DFT results

1. CuIn₄ [Pm3̄m, No. 221]: HSE06 hybrid DFT (remark: doubtful) density of states within about 0.2 eV of the Fermi energy 0.359 states/eV per atom
2. Ba₆Bi₃IBr₂ [C2/m, No. 12]: DFT (PBEsol) (remark: doubtful) effective mass of electrons 0.36 m0
3. Mo₂Al₂C [P6₃/mmc, No. 194]: PET-OMAD-S (machine-learned potential) (remark: without LO-TO splitting) highest Γ-point phonon frequency 666 cm-1
4. Cs₃TlF₄ [R3m, No. 160], +1% (0001) biaxial strain: DFT (PBEsol) V/N 25.9 A^3/atom
5. Sc₃Se [Cmcm, No. 63]: r2SCAN meta-GGA elastic Debye temperature θD 384.8 K
6. HfNbSi2CGe3 [Cm]: r2SCAN meta-GGA average distance from the Nb site to its 2 nearest neighbors 2.180 Å
7. Mg₄GeSe₅ [I4/m, No. 87]: HSE06 hybrid DFT (remark: doubtful: the k-points may have missed a band edge, or a crossing of bands) calculated electronic band gap 1.59 eV
8. L12 TaIr₃ [Pm3̄m, No. 221]: DFT (PBEsol) V/N 14.7 A^3/atom; vs measured: volume = 14.67 Å³/atom (diffraction)
9. Hf2CdC [R-3m]: HSE06 hybrid DFT formation energy per atom -0.66 eV atom⁻¹
10. ZrPt2S2Te4 [P3m1]: optB88-vdW density of states within about 0.2 eV of the Fermi energy 0.442 states/eV per atom
11. BaAg2S2 [I4/mmm]: r2SCAN meta-GGA K0 59 GPa
12. Co₇In [Fm3̄m, No. 225]: PBEsol+SOC density of states within about 0.2 eV of the Fermi energy 1.647 states/eV per atom, largest on-site spin moment 1.702 μ_B, largest orbital moment magnitude on any atom 0.096 μ_B
13. MgI₂ [P6₃mc, No. 186]: mTASK calculated Eg (direct) 6.521 eV
14. Hg7S5Te2 [R3m]: r2SCAN meta-GGA frequency of the lowest Γ-point optical mode (negative values denote imaginary frequencies) 10.50 cm-1
15. RbNbO₃ [R3m, No. 160]: DFT-LDA formation energy per atom -2.87 eV atom⁻¹
16. In₂GaAlN₄ [P3m1, No. 156]: r2SCAN meta-GGA density 6.018 g/cc, average distance from each atom to its closest neighbor 1.993 Å, length of lattice vector a 3.337 Å, c lattice constant 10.94 Å, average distance from the N site to its 4 nearest neighbors 2.049 Å